Within SCAN, MgZnSe₂ in R3m (+2.4% biaxial strain in the (10-10) plane) is found to have a calculated lowest direct bandgap of 1.879 eV.
Within r2SCANh, scheelite-type ZrGeO₄ (+2.25% shear strain between [100] and [001]) is found to have a calculated lowest direct bandgap of 5.686 eV.
Within HSE06+D3, CdN₃ in P2₁/c is found to have a calculated lowest direct bandgap of 2.405 eV.
Within HSE06@PBE, Mo2SSe3 in P3m1 (-3% biaxial strain in the (0001) plane) is found to have a calculated lowest direct bandgap of 1.992 eV.
Within HSE06 hybrid DFT, Rb₂CuAuCl₂Br₄ in I4/mmm is found to have a calculated lowest direct bandgap of 1.230 eV.
Within HSE06 hybrid DFT, YP5 in P21/m is found to have a calculated lowest direct bandgap of 1.377 eV.
Within evGW0@PBEsol, Mg₃SnSi₂O₈ in C2/m (-2% biaxial strain in the (100) plane) is found to have a calculated lowest direct bandgap of 4.191 eV.
Rh₂BiAsS₂ in P2₁ was studied in HSE06 hybrid DFT, where its calculated lowest direct bandgap equals 1.639 eV and its directionally averaged hole effective mass (harmonic mean) equals 0.348 m_e.
Cu2BiScSe4 in I-42m was studied in HSE06 hybrid DFT, where its calculated lowest direct bandgap equals 1.861 eV and its median of the optical transition energies equals 4.461 eV.
C₄H₂₀Cl₆Ir₂O₆ in P-1 was studied in DFT-LDA, where its calculated lowest direct bandgap equals 1.934 eV.
SbSe₂ in C2/m (+3% biaxial strain in the (001) plane, other dimensions held) was studied in HSE06+D3, where its calculated lowest direct bandgap equals 1.485 eV, its total energy per atom referenced to zero strain equals 7.880 meV/atom and its average in-plane stress (tensile positive) equals 1.378 GPa.
Within HSE06 hybrid DFT, Pb₃Cd₂Se₅ in R-3m (+1% uniaxial strain along [11-20]) is found to have a calculated lowest direct bandgap of 0.964 eV, a total energy per atom referenced to zero strain of 0.435 meV/atom and a uniaxial normal stress (compression negative) of 0.579 GPa.
UCd2O5 in C2/c was studied in GGA-PBEsol, where its calculated lowest direct bandgap equals 1.980 eV.
beta-Li₃N (+1.5% shear strain between [11-20] and [1-100]) was studied in HSE06 hybrid DFT, where its calculated lowest direct bandgap equals 3.367 eV, its directionally averaged hole effective mass (harmonic mean) equals 1.122 m_e, its total energy per atom referenced to zero strain equals 0.553 meV/atom and its shearing stress (τ) equals 0.726 GPa.
Sn5STe4 in Imm2 (+3% biaxial strain in the (100) plane) was studied in HSE06 hybrid DFT, where its calculated lowest direct bandgap equals 0.585 eV.
Within HSE06 hybrid DFT, WO3 in P4/nmm (+1.5% shear strain between [001] and [100]) is found to have a calculated lowest direct bandgap of 1.730 eV, a total energy per atom referenced to zero strain of 0.630 meV/atom and a shearing stress (τ) of 0.943 GPa. As measured, unstrained WO3 (P21/c) has a smallest direct gap of 3.5 eV (direct optical gap, photoelectrochemical).
Within B3LYP, ScCuP2Se6 in P-31c is found to have a calculated lowest direct bandgap of 2.347 eV.
Within DFT-LDA, LiAlC in P6₃/mmc is found to have a calculated lowest direct bandgap of 2.216 eV.
Within GW (G0W0 from r2SCAN), MgCd₂Zn₃Te₆ in Cm (-1.5% biaxial strain in the (010) plane) is found to have a calculated lowest direct bandgap of 2.081 eV.
epsilon-In₂S₃ (+3.6% shear strain between [11-20] and [1-100]) was studied in GLLB-SC, where its calculated lowest direct bandgap equals 1.740 eV. When unstrained In2S3 (β, tetragonal, spinel type, I41/amd) is measured, the smallest direct gap is 2.03 eV.
Within GGA-PBEsol, Cs₂NiTeO₆ in P-3m1 (at 8 GPa) is found to have a calculated lowest direct bandgap of 1.606 eV.
CuGaSiTe₄ in I-4 (on the lattice of CuInSiTe4) was studied in HSE06 hybrid DFT, where its calculated lowest direct bandgap equals 1.877 eV, its polycrystalline shear modulus in the Voigt-Reuss-Hill approximation equals 18.14 GPa, its Hill-averaged Young's modulus equals 44.21 GPa, its elastic stiffness constant C11 equals 45.23 GPa, its elastic stiffness constant C12 equals 13.15 GPa and its elastic stiffness constant C13 equals 19.99 GPa.
Within OFR2, Sr2TeSeV4O16 in C2/m (+1.5% uniaxial strain along [100]) is found to have a calculated lowest direct bandgap of 1.697 eV.
3R-CuCNS (-1% biaxial strain in the (10-10) plane) was studied in HSEsol, where its calculated lowest direct bandgap equals 3.425 eV. In the lab, CuCNS (rhombohedral beta-CuCNS, R3m) shows a smallest direct gap of 3.84 eV (film, UV-vis absorption).